According to DFT-PBEsol, SrTiO3 [P4mm] (+0.8% biaxial strain in the (001) plane) has an effective mass of electrons of 0.56 m₀. When SrTiO3 (phase not stated) is measured, the electron mass is 4.9 m_e (5.3e+20 carriers per cm³, 4.2 K, density-of-states, all ellipsoids, n-type hydrogen-reduced, magnetic susceptibility). At the DFT-PBE level, MgCuZn4O6 [#156] (under 2 GPa) (remark: doubtful) shows a D(E) averaged from about 0.4 eV below to about 0.4 eV above EF of 0.245 states/eV per atom and a spin polarisation of the electronic states near the Fermi level of -30.24 %. At the DFT-r2SCAN level, Si3Ge2Sn [Imm2] (-2.4% biaxial strain in the (001) plane) shows a calculated smallest valence-to-conduction band gap at the same k-point of 0.363 eV. According to revTPSS, Ta4WTiC6 [#12] ((100) biaxial strain, ε∥ = +2.4%, ε⊥ = 0) has a D(E) averaged from about 0.4 eV below to about 0.4 eV above EF of 0.345 states/eV per atom. According to DFT-PBEsol, As3Sb [#6] (under 0.5 GPa) has an atomic volume of 23.0 Å³ per atom. At the DFT-PBE level, a nanosheet of VSSe shows a net magnetization of 0.17 μB/atom. According to DFT-PBE, C15 ZrZn2 [#227] has a N(EF) of 1.600 states/eV per atom. According to r²SCAN+D3(BJ), Hg2ClI [#107] (+3% strain along [110], no Poisson relaxation) has a lowest zone-center optical phonon frequency (negative if imaginary) of 31.11 1/cm. According to PW91, Ta3W4Ag [#6] has a D(E) averaged from about 0.2 eV below to about 0.2 eV above EF of 0.721 states/eV per atom. According to DFT-PBE, LiRhIn2 [#225] has a single-crystal elastic constant C44 of 62.83 GPa, a Poisson's ratio (Hill) of 0.322, a polycrystalline longitudinal sound velocity of 4.144 km/s, an aggregate shear-wave velocity VS of 2.125 km/s and a θD from the mean sound velocity of 273.7 K. According to DFT-PBEsol, tetrairon nitride [#221] has a highest spin magnetic moment among all atomic sites of 2.945 μB, a Poisson's ratio (Hill) of 0.326, a polycrystalline longitudinal sound velocity of 5.638 km/s, an aggregate shear-wave velocity VS of 2.863 km/s and a θD from the mean sound velocity of 441.5 K. When it is measured, the ordered moment is 3 μB (for Fe, corner site). At the DFT-PBEsol level, a sheet of TiZrSe4 shows a formation enthalpy of -1.20 eV/atom. At the DFT-PBEsol level, K3TaNb2O9 [#8] shows a shortest O–neighbor distance in the first coordination shell of 1.892 angstrom and a maximum distance from O to its first-shell neighbors of 2.119 angstrom. According to DFT-PBE, Sb2AlP3 [P-6m2] has an atomic volume of 25.4 Å³ per atom. At the LAK level, rocksalt indium nitride [#225] shows an incompressibility of 171 GPa. As measured, InN (Fm-3m) has a bulk modulus of 170 GPa. According to SevenNet-l3i5+D3(BJ) (machine-learned potential), SbGaSe2Te [#160] has an atomic volume of 24.8 Å³ per atom.